First-principles data

r²SCAN+U gives BaNi3V2O8(OH)2 (space group R-3m) a V/N of 11.6 A^3/atom. As measured, BaNi3V2O8(OH)2 (C2/m) has a volume of 11.60 Å³/atom (293 K, diffraction).
HSE06 predicts that Bi2MgSnO6 (space group R3) has a theoretical VBM–CBM gap of 4.38 eV.
r2SCAN predicts that the (10-10) facet of Hf3IrCu2 (space group P-3m1) has a surface energy γ of 1.92 J/m2.
the study of adsorption in HSE06 (starting from r²SCAN's structures) gives the (31-2) facet of Ti3Ta2C4 (space group C2/m) a HSE06 adsorption energy of CO of -2.572 eV.
r²SCAN+rVV10 predicts that Cs15NaTa8I48 (space group Cm) has a shear modulus of 6 GPa and a modulus of elasticity of 15 GPa.
r²SCAN+rVV10 predicts that ZnIn3AsSe4 (space group P1) has a calculated density of 5.42 g/cm³, an E_hull (compound itself excluded from the hull) of 6 meV/atom and a cohesive energy of the solid of 3.26 eV per atom.
HSE06 gives CaMg15B144N16 (space group R3m) a theoretical VBM–CBM gap of 2.22 eV.
r2SCAN predicts that Sc4AgIn3 (space group Im-3m) has a V/N of 21.8 A^3/atom.
r2SCAN gives Pt3ZnB (space group P-62m) a formation energy per atom of -0.34 eV per atom.
r2SCAN predicts that W2AlB2 (space group Cmmm) has a formation energy per atom of -0.30 eV per atom.
r2SCAN predicts that Sr7Mg16TiO24 (space group Fmm2) (remark: the magnetic order is undecided) has a highest magnetic moment on any atom of 1.39 Bohr magnetons, a saturation magnetisation μ_0M_s of 0.04 T and a magnetic energy difference ΔE = E_other − E_FM (lowest-energy other order) of 0.0 meV per magnetic atom.
r2SCAN predicts that AgHg2InS4 (space group I-42m) has a V/N of 25.3 A^3/atom.
r2SCAN predicts that MgAuZn2 (space group I4/mmm) has a calculated density of 9.33 g/cm³, an E_hull (compound itself excluded from the hull) of 57 meV/atom, a cohesive energy of the solid of 2.28 eV per atom and a DOS(E_F) of 0.19 per eV per atom.
DD-RSH-CAM gives aluminum nitride a theoretical VBM–CBM gap of 6.52 eV. Experiment gives it a band gap of 6.28 eV (wurtzite, 300 K).
HSE06+D3 gives rhombohedral molybdenum disulfide a theoretical VBM–CBM gap of 1.24 eV.
r2SCAN predicts that InAl7Ti8N16 (space group P-1) (no spin) has a formation energy per atom of -1.42 eV per atom.
r2SCAN predicts that tantalum tetratelluride (space group P4/ncc) has a calculated density of 7.56 g/cm³, an E_hull (compound itself excluded from the hull) of -26 meV/atom, a cohesive energy of the solid of 3.70 eV per atom and a DOS(E_F) of 0.15 per eV per atom.
HSEsol gives Ba8NiNb7O28 (space group Cm) (remark: the magnetic order is undecided) a net magnetic moment μ of 0.11 μB per atom.
r²SCAN+rVV10 predicts that BaSrPrNbO6 (space group P-1) has a formation energy per atom of -3.31 eV per atom.
the RPA on parting layers (on PBEsol's orbitals, with r²SCAN+rVV10's spacing and relaxation) predicts that aluminum arsenite (space group R-3) has an exfoliation energy in the random phase approximation of 8.0 meV/Å².
r²SCAN+rVV10 gives Sr2GaBr (space group Cmcm) a highest magnetic moment on any atom of 0.06 Bohr magnetons, a saturation magnetisation μ_0M_s of 0.03 T and a modulus of the electron spin polarization P(E_F) of 38 %.
r2SCAN gives the point defect B_{i} in Sc5HfN4 (space group C2/m) an E_b of one added B atom of 0.57 eV, a volume occupied by a single inserted B atom of 6.7 Å3 and a change in total magnetization of the cell upon insertion of one B atom of 0.00 Bohr magnetons.
r2SCAN gives the (100) facet of SrCdAl3 (space group I-4m2) a WF of 3.75 eV.
r2SCAN gives the (201) facet of TlHgSe (space group P2_1/c) a surface energy γ of 0.17 J/m2.